Computed values

SrCu2O3 (Pmmn) by PBEsol+D3(BJ) (remark: doubtful: it includes the strain energy of another functional's geometry) → ΔE_f -1.41 eV atom⁻¹
MnNiSe2 (P-4m2) by r2SCAN+rVV10 (remark: doubtful: it relaxed to a cell whose proportions differ from the given one's by over 8%) → ΔE_f -0.51 eV atom⁻¹
FeC2N2Se2 (C2/m) by DFT-r2SCAN (remark: not the ground state; doubtful: it includes the strain energy of another functional's geometry) → ΔE_f 0.20 eV atom⁻¹
ScGaAu2O6 (P2/m) by MACE-MPA-0 (machine-learned potential) → ΔE_f -1.46 eV atom⁻¹
L21 ScCu2Al by DFT (LDA) → ΔE_f -0.45 eV atom⁻¹
NiB (Pnma) by DFT-r2SCAN (remark: doubtful: it includes the strain energy of another functional's geometry) → ΔE_f -0.24 eV atom⁻¹; vs experiment: NiB (Cmcm): formation enthalpy = -46 kJ/mol (quoted from thermochemical reference data)
ZrPtS2Te2 (P3m1) by rVV10 → ΔE_f -0.96 eV atom⁻¹
Zr5TiN6 (P-3m1) by DFT-PBEsol → ΔE_f -1.91 eV atom⁻¹
NaSr2InBr6 (R3) by PBEsol+D3 (remark: doubtful: it includes the strain energy of another functional's geometry) → ΔE_f -1.91 eV atom⁻¹
ordered Ba0.5Ca0.5AgAs0.25P0.75 (Cm) by optB86b-vdW (remark: doubtful: it includes the strain energy of another functional's geometry) → ΔE_f -0.80 eV atom⁻¹
Mg2Cu3S4Te (R3m) by MACE-MPA-0 (machine-learned potential) → ΔE_f -0.47 eV atom⁻¹
Nb2AuC (R-3m) by DFT-HSE06 → ΔE_f -0.52 eV atom⁻¹